DFT results

We ran r2SCAN meta-GGA on Sc6P3Sb2Bi (space group C2/m) and found that its volume is 22.2 Å3/atom.
We ran MS0 on BiAuPtBaSb (space group P2_1/m) and found that its volume is 25.7 Å3/atom.
When AlRh2Sc3 (space group P4/mmm) is calculated with MACE-MPA-0 (machine-learned potential), the volume is 17.7 Å3/atom.
When CsNaTe (space group P4/nmm) is calculated with PET-OMat-S (machine-learned potential), the volume is 41.6 Å3/atom.
We ran DFT (PBEsol) on ordered CsCaAs0.5Sb0.5 (space group P4mm) and found that its volume is 38.8 Å3/atom.
Experiment gives Cs2TlCl5 (Pnma) a volume of 32.49 Å³/atom (diffraction). We ran PET-MAD-S 1.6 (machine-learned potential) on Cs2TlCl5 (space group I4mm) and found that its volume is 36.6 Å3/atom.
Experimentally, NiLu2BaO5 (Pnma) has a volume of 13.13 Å³/atom (diffraction). We ran MACE-MPA-0 (machine-learned potential) on NiLu2BaO5 (space group Immm) and found that its volume is 13.4 Å3/atom.
When Rb3ClBr2 (space group P-3m1) is calculated with HSE06 hybrid DFT, the volume is 40.5 Å3/atom.
We ran r2SCAN+rVV10 on Pt3CoSe6 (space group R-3) and found that its volume is 19.8 Å3/atom.
We ran BLYP on Ni2MoSi3 (space group Pmc2_1) and found that its volume is 13.8 Å3/atom.
When ZnLaCa (space group I4mm) is calculated with DFT (PBEsol), the volume is 29.0 Å3/atom.
We ran AM05 on ordered HfSi0.5Ge0.5 (space group P4/mmm) and found that its volume is 18.9 Å3/atom.